Calculated properties

r2SCAN run on CdRh₂O₄ in Fd-3m finished: volume = 12.2 Å³/atom
r²SCAN+rVV10 run on Lu₃SbS₆ in C2/c finished: volume = 24.4 Å³/atom
r²SCAN+rVV10 run on KThPt2 in Pmmn finished: volume = 26.2 Å³/atom
r2SCAN run on CsY₂CuS₄ in Cmcm finished: volume = 24.3 Å³/atom
r2SCAN run on AgCdInS3 in P1 finished: volume = 24.9 Å³/atom
r2SCAN run on NiPdF₄ in Cmmm finished: volume = 12.5 Å³/atom
r2SCAN run on Ge3SiO8 in P21/c finished: volume = 8.9 Å³/atom
r2SCAN run on YScO₃ (yttrium orthoscandate) in Pnma finished: volume = 12.2 Å³/atom
r2SCAN run on TlLaF₄ in P4/mmm finished: volume = 18.4 Å³/atom
r2SCAN run on Lu₅Ir₃ in P6₃/mcm finished: volume = 21.6 Å³/atom
r2SCAN run on ScAlO₃ (scandium orthoaluminate) in R3c finished: volume = 9.8 Å³/atom; vs observed: ScAlO3 (Pnma): volume = 9.30 Å³/atom (diffraction)
HSE06 run on BCT-zinc(II) oxide finished: volume = 12.5 Å³/atom; vs observed: ZnO (P63mc): volume = 11.90 Å³/atom (293 K, diffraction)
r2SCAN run on MgAl6SiC4O4 in F-43m finished: volume = 11.1 Å³/atom
r2SCAN run on Gd3Sc3IrPd2 in P-62m finished: volume = 22.9 Å³/atom
r²SCAN+rVV10 run on LiTl₂InCl₆ in Fm-3m finished: volume = 24.9 Å³/atom
HSE06 run on BaMg₂Bi₂ in P-3m1 finished: volume = 34.2 Å³/atom; vs observed: volume = 33.63 Å³/atom (diffraction)
rev-vdW-DF2 run on Pb₇BeI₁₆ in Cm finished: volume = 42.2 Å³/atom
r²SCAN+rVV10 run on ZrBr (zirconium(I) bromide) in R-3m finished: volume = 25.2 Å³/atom; vs observed: volume = 24.86 Å³/atom (diffraction)
r2SCAN run on β-bismuth fluoride finished: volume = 13.9 Å³/atom; vs observed: BiF3 (Fm-3m): volume = 12.09 Å³/atom (295 K, diffraction)
r2SCAN run on Dy2Ir3Ge5 in Ibam finished: volume = 17.9 Å³/atom
r²SCAN+rVV10 run on ThGeSe in P2₁/m finished: volume = 24.2 Å³/atom
r²SCAN+rVV10 run on ThO (thorium(II) oxide) in P4/nmm finished: volume = 22.9 Å³/atom
r2SCAN run on CaH₂S₂ in P-3m1 finished: volume = 19.7 Å³/atom
r2SCAN run on ThCu₂Sn in P6₃/mmc finished: volume = 19.9 Å³/atom
r²SCAN+D4 run on schiavinatoite (NbBO₄) finished: volume = 8.8 Å³/atom; vs observed: volume = 8.81 Å³/atom (diffraction)
PBE run on CaAuSb in P6₃/mmc finished: volume = 26.2 Å³/atom; vs observed: volume = 23.85 Å³/atom (diffraction)
r²SCAN+rVV10 run on cotunnite-type CaH2 in Pnma finished: volume = 11.7 Å³/atom; vs observed: volume = 12.25 Å³/atom (150 K, diffraction)
r²SCAN+rVV10 run on Pb(IO₃)₂ (lead(II) iodate) in P-3 finished: volume = 15.7 Å³/atom
r²SCAN+rVV10 run on BaSr3CaPt5 in Cmcm finished: volume = 25.9 Å³/atom
r²SCAN+rVV10 run on BiSCl in P21/m finished: volume = 26.5 Å³/atom; vs observed: BiSCl (Pnma): volume = 25.33 Å³/atom (diffraction)
HSE06+D3 run on Na₂PbHg₃Cl₁₂ in P2/m finished: volume = 27.0 Å³/atom
r²SCAN+rVV10 run on Cs₃Bi₂Br₉ (caesium bismuth bromide) in P-3m1 finished: volume = 37.8 Å³/atom; vs observed: volume = 38.79 Å³/atom (diffraction)